Computed values

According to DFT-r2SCAN, Ga2PAs in Pca21 has an average volume per atom of 20 Å³ per atom.

At the PBEsol+SOC level, Mn3Ni(100) in I4/mmm (3.5 Å thick film) shows a vacuum work function of 3.8 eV.

At the DFT-HSE06 level, Mn substituting for Ru in LaRuIrB2 in I-4m2 (20% Mn) shows a D(E) averaged from about 0.4 eV below to about 0.4 eV above EF of 0.286 states/eV per atom.

According to SevenNet-l3i5 (machine-learned potential), the (110) surface of NbRu2Fe in P4/mmm (8.8 Å film) has a γ_surf of 1.9 J/m².

At the DFT-HSE06 level, silicon-site selenium (Se_Si) in stishovite (SiO2) in P4_2/mnm (Se doping level: 6.25%) shows a cell length a of 4.213 angstrom, a lattice constant c of 2.694 angstrom, a ⟨dNN⟩ (dopant site, 6-fold coordination) of 1.947 angstrom and a lattice volume change on a per-atom basis of 2.790 %.

According to DFT-HSE06, silver-site gold (Au_Ag) (site 2 of 3) in PtAg5 in P-6m2 (1/20 substitution) has a ΔE_sub of -0.2 eV.

In the lab, InSe (R3m) shows a hole mass of 0.73 m_e (3-layer polytype, in the basal plane, photoluminescence of acceptor levels). According to r²SCAN+D3(BJ), rhombohedral InSe has a directional harmonic mean hole mass ⟨1/mh*⟩⁻¹ of 0.223 m₀.

According to DFT-r2SCAN, CdHgZn3Te5(010) in Cm (6.6 Å thick film) has a theoretical Eg^dir of 1.827 eV.

According to optB86b-vdW, tantalum-site tungsten (W_Ta) (site 1 of 3) in Ta5Al3 in Cmmm (1/20 substitution) has a D(E) averaged from about 0.4 eV below to about 0.4 eV above EF of 0.585 states/eV per atom.

At the DFT-PBEsol level, LaNiSi2(11-20) in R-3m (5.9 Å thick film) shows a γ_surf of 1.4 J/m².

At the GAM level, CuMnZrS4 in Imma shows a D(E) averaged from about 0.4 eV below to about 0.4 eV above EF of 0.318 states/eV per atom, a spin polarization ratio near the Fermi energy of 85.51 % and a highest spin moment of any atom of 4.042 Bohr magnetons.

At the DFT (LDA) level, the (101) surface of Cr8Rh in I4/mmm (10.8 Å film) (remark: doubtful: it includes the strain energy of another functional's geometry) shows a γ_surf of 3.5 J/m².

At the DFT-r2SCAN level, sulfur-site arsenic (As_S) (next to 2 Ac, 1 La and 3 Rb) in Rb2AcLaS4 in P2/m (1/16 substitution) shows a ΔE_sub of 3.4 eV.

According to DFT-r2SCAN, VCo3Ga2(110) in P4/mmm (11.4 Å thick film) has a γ_surf of 2.0 J/m².

At the DFT-PBEsol level, MgHfBi in P4/nmm shows an average volume per atom of 23 Å³ per atom.

At the DFT-r2SCAN level, V2CGe(11-20) in P6_3/mmc (7.4 Å thick film) shows a nearest-neighbor distance averaged over all atoms of 2.114 angstrom, a slab thickness d between the centres of the outermost atoms of 6.264 angstrom and a shortest nearest-neighbor distance of 1.932 angstrom.

According to r²SCAN+D3(BJ)-ATM, a neutral oxygen vacancy (Vac_O) (next to 1 Sb and 2 V) in SbVO4 in I4_1md (supercell of 24 atoms) has a total magnetic moment per cell of 8 Bohr magnetons and a highest spin moment of any atom of 1.632 Bohr magnetons.

Experimentally, Cr3C2 (Pnma) has a band gap of 0 eV (metallic, no gap). At the OFR2 level, Cr3C2 in Cmcm shows a theoretical VBM–CBM gap of 0.0 eV.

According to optPBE-vdW, a (110)-oriented slab of LaCu2SnSb (~9 Å thick ({100} of the parent tetragonal lattice), outermost Cu replaced by Ag) has a theoretical VBM–CBM gap of 0.0 eV.

At the EAM (force field) level, Co2PdNi in P-6m2 shows a wavenumber of the lowest-lying optical phonon at the Brillouin zone centre (negative if imaginary) of 42.07 cm⁻¹.

According to BEEF-vdW, Hf2MnCo3 in R-3m has a D(E) averaged from about 0.4 eV below to about 0.4 eV above EF of 1.085 states/eV per atom, a spin polarization ratio near the Fermi energy of -2.48 % and a highest spin moment of any atom of 2.079 Bohr magnetons.

According to DFT-r2SCAN, boron-site aluminum (Al_B) in bandylite (H4CuBO4Cl) (1/4 substitution) has a ΔE_sub of -1.2 eV.

According to PBEsol+U, Zn3AsPO8 in P1 has a directional harmonic mean hole mass ⟨1/mh*⟩⁻¹ of 2.562 m₀, a modulus of rigidity (Hill average) of 37.88 GPa, a Hill Young's modulus EH of 98.85 GPa, a frequency of the highest optical mode at Γ in the computed cell of 1079 cm⁻¹, a ΔE_mix vs. P-1 Zn3P2O8 and P-1 Zn3As2O8 of -3.435 meV per atom and a Poisson's ratio (Voigt–Reuss–Hill average) of 0.305.

At the DFT-HSE06 level, the (10-10) surface of Mg3La3Au2In in P-62m (6.5 Å film) shows a D(E) averaged from about 0.2 eV below to about 0.2 eV above EF of 0.868 states/eV per atom.